First-principles data

- Si: LAK average volume per atom 20.4 Å³ per atom [measured: volume = 20.02 Å³/atom (300 K, diffraction)]
- Au3Br2 (gold bromide) (Cmcm): r2SCAN+D4 net magnetic moment μ 0.00 μ_B/atom
- Ba3P14 (barium phosphide) (R32): r2SCAN+rVV10 volumetric mass density 3.15 g cm⁻³, decomposition energy (negative if stable) 157 meV atom⁻¹, cohesive energy (E_coh) 3.78 eV per atom
- Rb3NiF6 (rubidium nickel fluoride) (I4/m): r2SCAN+U (remark: the magnetic order is undecided) net magnetic moment μ 0.10 μ_B/atom
- Rh2MnGe (rhodium manganese germanide) (I4/mmm): GGA-PBE average volume per atom 13.9 Å³ per atom
- MnNH3Te (P21/m): r2SCAN+rVV10 E_form -0.46 eV per atom
- In3Hf4Ta3O20 (indium hafnium tantalum oxide) (P21): r2SCANh computed energy band gap 4.45 eV
- nitronium nitrate (N2O5): r2SCAN+rVV10 volumetric mass density 2.27 g cm⁻³, decomposition energy (negative if stable) 32 meV atom⁻¹, cohesive energy (E_coh) 3.58 eV per atom [measured: density = 2000 kg/m³, or 2 g/cm³ (solid, 298 K)]
- HfAuIn (F-43m): r²SCAN bulk elastic modulus 125 GPa
- ZrTeSe (P3m1): HSE computed min. direct gap 0.95 eV
- CsMnCl3 (cesium manganese chloride) (P63/mmc): r2SCAN+U+rVV10 largest site-resolved magnetic moment 4.47 μ_B, μ_0M 0.00 T, ferromagnetic stabilization energy relative to the lowest competing magnetic order -30 meV per magnetic atom
- MnReN2 (manganese rhenium nitride) (P63/mmc): r²SCAN average volume per atom 11.1 Å³ per atom
- NaLiMnS2 (sodium lithium manganese sulfide) (P3m1): r2SCAN+rVV10 computed min. direct gap 2.70 eV
- Fe4As (iron arsenide) (R-3m): r²SCAN average volume per atom 12.2 Å³ per atom
- Na2BiAuO4 (sodium bismuth gold oxide) (P-1): r²SCAN net magnetic moment μ 0.00 μ_B/atom
- CuMg3O4 (I4/mcm): r²SCAN computed energy band gap 0.29 eV
- Sn2P2S6 (Cc): r2SCAN+rVV10 average volume per atom 24.9 Å³ per atom [measured: Sn2P2S6 (P21/c): volume = 22.66 Å³/atom (diffraction)]
- BaCrRuH6 (barium chromium ruthenium hydride) (P42/mmc): r²SCAN net magnetic moment μ 0.00 μ_B/atom
- Cs3Cr2I9 (R3m): GGA-PBE E_form -0.93 eV per atom
- Mn2PtGa2 (R-3m): r2SCAN+rVV10 net magnetic moment μ 0.00 μ_B/atom
- CrRhPt2 intermetallic (P4/mmm): r²SCAN average volume per atom 14.3 Å³ per atom
- ZrZnAl2 intermetallic (I4/mmm): r²SCAN volumetric mass density 5.23 g cm⁻³, decomposition energy (negative if stable) -17 meV atom⁻¹, cohesive energy (E_coh) 4.10 eV per atom, density of states at the Fermi level 0.23 per eV per atom
- Ba3BN3 (P4/mmm): r²SCAN volumetric mass density 5.22 g cm⁻³, cohesive energy (E_coh) 4.81 eV per atom
- LuNi2Si2 (I4/mmm): r²SCAN volumetric mass density 8.12 g cm⁻³, cohesive energy (E_coh) 5.44 eV per atom, density of states at the Fermi level 0.59 per eV per atom